First-principles data

Co1 Cu1 In2 in P4/mmm, zinc dopant on a copper site, substitution level 1/8 by DFT (PBEsol) → DOS near EF (about ±0.4 eV) 0.489 states/eV per atom, total magnetization of the cell 0.000 μB, max. atomic spin moment ms 0.730 μB
UAs in Fm-3m by PBEsol+SOC → DOS near EF (about ±0.4 eV) 2.588 states/eV per atom, max. atomic spin moment ms 1.577 μB, maximum absolute m_orb over all atomic sites 2.415 μB [observed: ordered moment 2.2 μB (for U)]
ordered HfSe₁.₅Te₀.₅ in P3m1, neutral antisite tellurium on the selenium sublattice (site 6 of 6), supercell size: 36 atoms by HSE06+D3(BJ) → DOS near EF (about ±0.4 eV) 0.134 states/eV per atom
Au5 Ge1 In1 in P4/mmm by r2SCAN meta-GGA → DOS near EF (about ±0.4 eV) 0.309 states/eV per atom
Pt2CuAl in P4/mmm, In substituting for Cu, 12.5% In by r2SCAN meta-GGA → DOS near EF (about ±0.4 eV) 0.213 states/eV per atom
Co2FeSi in Fm-3m by r2SCAN meta-GGA → DOS near EF (about ±0.4 eV) 0.311 states/eV per atom, spin polarization around the Fermi energy -11.03 %, max. atomic spin moment ms 3.124 μB [observed: ordered moment 2.6 μB (L2_1 full Heusler, for Fe, 300 K, XMCD at L2)]
beta-Cr2N in P-31m by N12 → DOS near EF (about ±0.4 eV) 1.111 states/eV per atom
Rh1 Y6 Zn1 in C2/m, neutral rhodium monovacancy, supercell size: 32 atoms by HSE06 hybrid DFT → DOS near EF (about ±0.4 eV) 0.989 states/eV per atom